r2SCANh predicts that tetragonal strontium tin oxide has a computed band gap E<sub>g</sub> of 3.50 eV. As measured, SrSnO3 (orthorhombic perovskite, Pnma) has a band gap of 4.27 eV (indirect).
r2SCAN+rVV10 predicts that enargite-type copper selenophosphate has a total magnetic moment per atom of 0.00 μB/atom.
r2SCAN+rVV10 gives lead disulfide (PbS<sub>2</sub>) (P-3m1) a κ<sub>L</sub> along a at 300 K (BTE, r2SCAN) of 5.51 W/(m K), a lattice thermal conductivity along the b axis at 300 K (BTE, r2SCAN) of 5.51 W/(m K), a c-axis κ<sub>lat</sub> at 300 K from first-principles Boltzmann transport (r²SCAN) of 1.26 W/(m K), a Λ<sub>50</sub> at 300 K (phonon BTE, r2SCAN) of 22.8 nm, an isotropic average of the lattice thermal conductivity tensor at 300 K without isotopic disorder (phonon Boltzmann equation, r2SCAN meta-GGA) of 4.10 W/(m K) and a four-phonon scattering fraction for heat-carrying modes at 300 K from the Boltzmann transport equation with r2SCAN of 7.0 %.
r2SCAN meta-GGA predicts that beta-VTeO<sub>4</sub> (remark: the magnetic order is undecided) has a total magnetic moment per atom of 0.17 μB/atom.
r2SCAN meta-GGA gives La<sub>2</sub>Pt<sub>3</sub>Si (Pmm2) a total magnetic moment per atom of 0.00 μB/atom.
r2SCAN meta-GGA gives the Ba<sub>3</sub>Ta<sub>2</sub>O<sub>8</sub>(001) surface (I4<sub>1</sub>/a) a specific surface energy of 0.68 J m-2.
r2SCAN+rVV10 predicts that the Li<sub>2</sub>CdI<sub>4</sub>(110) surface (I-42m) has a specific surface energy of 0.25 J m-2.
Boltzmann equation in the hybrid HSE06 predicts that BeZnGe<sub>2</sub>Sb<sub>4</sub> (I-42m) (remark: without scattering by electrons; metallic, and in good metals electrons carry most of the heat; the lattice part leaves out scattering by electrons, so may be too high) has a lattice thermal conductivity anisotropy ratio κ<sub>max</sub>/κ<sub>min</sub> at 300 K (BTE, HSE06) of 1.14, a phonon thermal conductivity κ<sub>ph</sub> in the direction where it is lowest, from the Boltzmann equation with HSE06 at 300 K of 24.49 W/(m K) and a HSE06 lattice thermal conductivity κ<sub>lat</sub> at 300 K, averaged over x, y and z of 26.7 W/(m K).
r2SCAN, from the optical spectrum predicts that Ti<sub>5</sub>ON<sub>4</sub> (Immm) (wavelength: 633, thickness: 10) has a ħω_p (Drude) of 7.23 eV.
r2SCAN meta-GGA predicts that InSnO<sub>2</sub> (R-3m) has an rms electron velocity at the Fermi level of 13.10 10⁵ m/s.
G0W0 from r2SCAN gives Ni<sub>4</sub>AlGe<sub>3</sub> (Cm) a τ<sub>e</sub> at 2 eV (G₀W₀) of 9.1 fs, an electron inelastic mean free path λ at 2 eV in the G0W0 approximation of 5.8 nm, an electron inelastic mean free path λ at 5 eV in the G0W0 approximation of 1.8 nm, a hot-hole lifetime at 2 eV (G0W0) of 4.5 fs and a G0W0 hole inelastic mean free path at 2 eV of 0.45 nm.
r2SCAN+rVV10 predicts that wurtz-kesterite Li<sub>2</sub>ZnSnS<sub>4</sub> has a computed band gap E<sub>g</sub> of 2.71 eV. Experiment gives it a band gap of 2.87 eV (powder, diffuse reflectance).
r2SCAN meta-GGA predicts that LiInS2 (Pna21) has a ΔH<sub>f</sub> of -1.14 eV/atom.
r2SCAN+U gives CuInF6 (R-3) a computed band gap E<sub>g</sub> of 2.46 eV.
HSE06 hybrid DFT gives Mg<sub>2</sub>BPN<sub>4</sub> (Pmn2<sub>1</sub>) a volume of 9.3 Å3/atom.
r2SCAN+rVV10 predicts that the (011) surface of orthorhombic BaCl2 (Pnma) has an E<sub>vac</sub> − E<sub>VBM</sub> of 7.32 eV.
r2SCAN meta-GGA gives Zr<sub>2</sub>Ir<sub>3</sub>In<sub>2</sub> (R-3m) a total magnetic moment per atom of 0.00 μB/atom.
r2SCAN meta-GGA gives diyttrium trisulfide (Y<sub>2</sub>S<sub>3</sub>) (C2/m) a max. principal κ<sub>L</sub> (300 K, BTE, r2SCAN) of 5.33 W/(m K).
r2SCAN meta-GGA gives potassium ozonide (KO<sub>3</sub>) (I4/mcm) a volume of 16.4 Å3/atom. Experimentally, KO3 (I4/mcm) has a volume of 16.35 Å³/atom (diffraction).
r2SCAN, from the optical spectrum gives BaPt<sub>2</sub>SnBi (P2<sub>1</sub>/m) a ħω_p (Drude) of 3.68 eV.
r2SCAN meta-GGA predicts that Hf<sub>3</sub>NbC<sub>4</sub> (R-3m) has a rigidity modulus of 206 GPa and a Young's modulus of 489 GPa.
r2SCAN meta-GGA gives Sr<sub>2</sub>PtSi<sub>3</sub> (P6/mmm) a rigidity modulus of 47 GPa and a Young's modulus of 115 GPa.
r2SCAN+rVV10 gives TeSe (P1) a computed band gap E<sub>g</sub> of 0.65 eV. In the lab, Se0.5Te0.5 (alloy, P3121) shows an optical gap of 0.75 eV (approximate, nominal composition, optical absorption).
r2SCAN meta-GGA gives the (123) surface of Ta8B11 (Imm2) a specific surface energy of 2.99 J m-2.
phonons at Γ and the response to a field (r2SCAN) predicts that BaIn<sub>2</sub>As<sub>2</sub> (P2/m) has a low-frequency dielectric constant used as input to AMSET of 19.7 and an effective polar optical phonon energy ħω_po of 19 meV.
r2SCAN meta-GGA gives SmFeAl<sub>4</sub> (P2<sub>1</sub>/m) an incompressibility of 87 GPa.
r2SCAN meta-GGA gives Sc2Mg2Ag (I4/mmm) a rigidity modulus of 31 GPa and a Young's modulus of 79 GPa.
r2SCAN meta-GGA gives ordered Hg<sub>0.2</sub>Cd<sub>0.8</sub>S (R3m) an incompressibility of 60 GPa.
r2SCAN+rVV10 predicts that wurtzite lithium iodide has a computed band gap E<sub>g</sub> of 5.03 eV. Measurements on LiI (P63mc) find an optical gap of 6.12 eV (film, exciton spectrum).
r2SCAN+rVV10 gives BiGa<sub>2</sub>S<sub>4</sub> (P4/nnc) a volume of 24.0 Å3/atom.
r2SCAN meta-GGA predicts that diantimony triselenide (Sb<sub>2</sub>Se<sub>3</sub>) (Pnma) has a computed Kane energy parameter of the lowest vertical band-to-band transition of 0.31 eV.
r2SCAN meta-GGA gives the (010) surface of HfGe (Cmcm) a work function φ of 4.43 eV.